Calculated properties

In3Bi2 (P-3m1) / MACE-MPA-0 (machine-learned potential) / volume 34.0 Å³ per atom
CsRbSr2P2 (P4mm) / PET-MAD-S 1.6 (machine-learned potential) / shear modulus (Hill average) 9.09 GPa / Young's modulus (Hill average) 23.74 GPa / elastic constant C11 42.00 GPa / elastic constant C12 5.30 GPa / elastic constant C13 13.52 GPa / elastic constant C33 34.67 GPa
PbCaBa$_2$Se$_4$ (P2/m) / PET-OMat-S (machine-learned potential) (remark: without LO-TO splitting) / highest zone-center phonon frequency 172 cm⁻¹
Ni$_2$LiP$_2$ (I4/mmm) / hybrid DFT (HSE06) / density of states within about 0.2 eV of the Fermi level 0.370 states/eV per atom
Ga$_2$NiHf$_6$ (P-62m) / DFT (PBEsol) / volume 18.7 Å³ per atom
MnFeNiGa (F-43m), at 10 GPa / DFT (PBEsol) / volume 10.9 Å³ per atom
CoSrO$_6$Br (P312) / PBEsol+U / volume 12.6 Å³ per atom
ordered Ga$_{0.4}$In$_{0.4}$Al$_{0.2}$N (R-3m) / LMBJ (remark: doubtful) / hole mass (harmonic mean over directions) 0.815 m_e
Al2NP (R3m), on the lattice of Ga2NP / DFT (LDA) / calculated band gap 0.00 eV
SrGeF (R-3m) / DFT (PBEsol) / mean electron effective mass 0.08 electron masses
CuAl (P6/mmm) / DFT (r2SCAN) (remark: doubtful: the k-mesh, or the interpolation on it, may be too coarse) / lattice constant c 4.137 Å
AgRuTiY (P4mm) / DFT (PBEsol) / elastic constant C13 95.77 GPa / elastic constant C33 154.0 GPa / elastic constant C44 41.25 GPa / Drude plasma energy (mean over directions) 4.000 eV / Drude plasma energy (in the basal plane) 4.160 eV / resistivity times mean free path, ρλ (mean over directions) 11.12 10⁻¹⁶ Ω m²
SnSi3 (P3m1) / DFT (PBEsol) / lowest optical phonon at the zone centre (negative if imaginary) 65.36 cm⁻¹ / mean lattice thermal conductivity at 300 K 41.75 W/(m K) / lattice thermal conductivity across the c axis at 300 K 48.47 W/(m K) / lattice thermal conductivity along the c axis at 300 K 28.31 W/(m K) / mean lattice thermal conductivity at 300 K with a single isotope of each element 46.54 W/(m K)
HfAu4Al3 (P4/mmm) / MS-B86bl / formation energy -0.52 eV per atom
wurtzite GaN (P6$_3$mc), -1.2% uniaxial strain along [11-20] / GFN1-xTB (tight binding) / volume 12.9 Å³ per atom [experiment: unstrained GaN (P63mc): volume 11.52 Å³/atom (diffraction)]
ZnBe$_3$Se$_4$ (P-43m), at 10 GPa / optB88-vdW (remark: without LO-TO splitting) / highest zone-center phonon frequency 606 cm⁻¹
AlZnBO$_4$ (I-4) / DFT (LDA) / mean electronic relative permittivity 3.147 / long-wavelength refractive index (mean over directions) 1.774 / birefringence (extraordinary less ordinary index) -0.005
hexagonal Li$_3$P / DFT (PBEsol) (remark: without LO-TO splitting) / highest zone-center phonon frequency 489 cm⁻¹
Al2PSb (R3m), at 4 GPa / DFT (r2SCAN) / volume 23.5 Å³ per atom
NaKTe (P-62m) / PBEsol+D3 (remark: doubtful: it includes the strain energy of another functional's geometry) / formation energy -0.84 eV per atom
CoRhMo$_2$ (Pmmm), +3.6% uniaxial strain along [001], other dimensions held / hybrid DFT (HSE06) / density of states within about 0.2 eV of the Fermi level 0.412 states/eV per atom / mean Fermi velocity 6.571 10⁵ m/s / energy relative to the unstrained cell 28.66 meV/atom / uniaxial stress, positive in tension 18.10 GPa
Mg2Y3Sc (P4/mmm) / rMS-RPBEl / calculated band gap 0.00 eV
TiRuCN (P-3m1) / DFT (PBEsol) / volume 9.8 Å³ per atom
Bi$_3$SbO$_2$Te$_4$ (Cm) / DFT (PBEsol) / bulk modulus 35 GPa